GGA-PBEsol predicts that Rb5CuSe3 [P-62m, #189] (biaxially strained by +3% in the (11-20) plane, cell otherwise fixed) (remark: doubtful: the gap is so narrow that the bands may be inverted) has an average electron effective mass of 0.20 mₑ.

HSE06+D3(BJ) predicts that KBe2BO3F2 [R-3c] (+2.4% uniaxial strain along [0001]) has a calculated energy band gap of 7.90 eV. When unstrained KBe2BO3F2 (R32) is measured, the optical gap is 8.43 eV (UV absorption edge).

AM05 gives GeZn2O4 [I-42m, #121] a formation energy per atom of -1.47 eV per atom.

LDA predicts that alpha-Ti [P63/mmc] (+2.25% uniaxial strain along [0001], other dimensions held) (remark: without LO-TO splitting) has a highest phonon wavenumber at q = 0 (without LO–TO splitting) of 185 cm^-1.

GGA-PBEsol gives ilmenite-type SnMnO3 [R-3, #148] (at 7.5 GPa) a max. atomic spin moment m_s of 3.940 μB.

r²SCAN predicts that Ru3Pd2Ge2Si3 [Cmmm, #65] (at 4.5 GPa) has a largest Si–ligand distance in the first coordination shell of 2.603 Å and a relative change in volume ΔV/V_0 of -2.006 %.

GGA-PBEsol gives titanium orthosilicate [F-43m, #216] (starting from the F-43m structure) a calculated energy band gap of 4.09 eV.

GGA-PBE gives Cd4Pb2SeS5 [P3m1, #156] a calculated smallest valence-to-conduction band gap at the same k-point of 1.203 eV.

r²SCAN+rVV10 predicts that ordered Sn0.5Ge0.5Te2 [Cmc21, #36] has a density of states within about 0.4 eV of the Fermi energy of 0.332 states/eV per atom.

HSEsol gives a sheet of Sn3V2O8 (+1.2% biaxial strain in its plane) a VBM depth below vacuum of 6.34 eV.

PET-OMat-S+D3(BJ) (machine-learned potential) predicts that ordered WS1.75Se0.25 [P3m1, #156] (biaxially strained by +2.4% in the (0001) plane) has a strain energy of 16.56 meV atom⁻¹ and a mean biaxial stress (tension positive) of 6.000 GPa.

GGA-PBEsol gives Mg2HfTiO6 [I4/m, #87] a lowest ω_opt(Γ) (< 0 if imaginary) of -265.7 cm^-1, a ⟨ε_∞⟩ of 5.310, an isotropically averaged refractive index n(λ → ∞) of 2.304 and a Δn (n_e − n_o) of 0.000.

PBE+D3(BJ) gives ordered In0.75Ga0.25Se [P3m1, #156] (biaxially strained by -2% in the (0001) plane) a strain energy of 6.167 meV atom⁻¹ and a mean biaxial stress (tension positive) of -1.776 GPa.

GFN1-xTB (tight binding) predicts that ordered Si0.5Ge0.5 [R-3m, #166] (biaxially strained by +1% in the (0001) plane, cell otherwise fixed) (remark: without LO-TO splitting) has a highest phonon wavenumber at q = 0 (without LO–TO splitting) of 379 cm^-1. In experiments on Si0.5Ge0.5 (diamond-type random alloy, Fd-3m), the highest zone-centre phonon is 490 cm⁻¹ (film, 300 K, Raman scattering).

MACE-MPA-0 (machine-learned potential) predicts that ordered Mg0.4Zn0.6O [R3m, #160] has a modulus of rigidity (Hill average) of 44.73 GPa, an aggregate Young's modulus Y (VRH) of 119.8 GPa, a C11 of 204.2 GPa, a C12 of 94.10 GPa, a C13 of 76.74 GPa and a C33 of 209.5 GPa.

GGA-PBE predicts that AlIn3P4 [P-43m] has a direction-averaged hole mass m_h (harmonic mean) of 0.199 mₑ.

LDA gives beta-silicon nitride (under uniaxial strain of +1% in the [0001] direction) a strain energy of 1.624 meV atom⁻¹ and a uniaxial tensile stress (negative in compression) of 4.984 GPa.

LDA gives Ru2Co2Cu3Al7 [P4mm, #99] (at 12 GPa) a density of states within about 0.4 eV of the Fermi energy of 0.384 states/eV per atom.

HSE06@PBE gives MgCd2Te3 [P3m1, #156] (biaxially strained by +2% in the (0001) plane) a calculated smallest valence-to-conduction band gap at the same k-point of 1.693 eV.

GGA-PBEsol gives argutite (germanium dioxide) (biaxially strained by -0.5% in the (001) plane) a cell parameter a of 4.404 Å, a lattice parameter c of 2.896 Å, a density of 6.186 g/cm3, a nearest-neighbor distance averaged over all atoms of 1.886 Å, a shortest center-to-vertex distance in the Ge coordination polyhedron of 1.886 Å and a largest Ge–ligand distance in the first coordination shell of 1.905 Å. Measurements on unstrained GeO2 (rutile, P42/mnm) find a = 4.395, c = 2.859 Å. Measurements on unstrained GeO2 (tetragonal, P42/mnm) find a density of 6.239 g/cm³ (298 K).

GGA-PBE predicts that MgAg4Cd2Sn [R-3m, #166] (under uniaxial strain of -1% in the [0001] direction) has a cell volume per atom of 19.9 A^3/atom.

r²SCAN predicts that zirconium disulfide [Fm-3m, #225] has a formation energy per atom of -1.51 eV per atom. In experiments on ZrS2 (P-3m1), the formation enthalpy is -135.3 kcal/mol (298 K).

GGA-PBEsol predicts that chromium(II) chloride [Pnn2, #34] (biaxially strained by -2.4% in the (001) plane, cell otherwise fixed) has a direction-averaged hole mass m_h (harmonic mean) of 3.911 mₑ, a max. atomic spin moment m_s of 3.224 μB, a strain energy of 2.889 meV atom⁻¹ and a mean biaxial stress (tension positive) of -0.964 GPa. Measurements on unstrained CrCl2 (distorted rutile, Pnnm) find an ordered moment of 3.86 μB (for Cr).

PET-OMat-S (machine-learned potential) gives CsCl-type ZrCu a bulk modulus B of 114 GPa. Measurements on ZrCu (amorphous) find a bulk modulus of 121.5 GPa (ultrasonic velocity).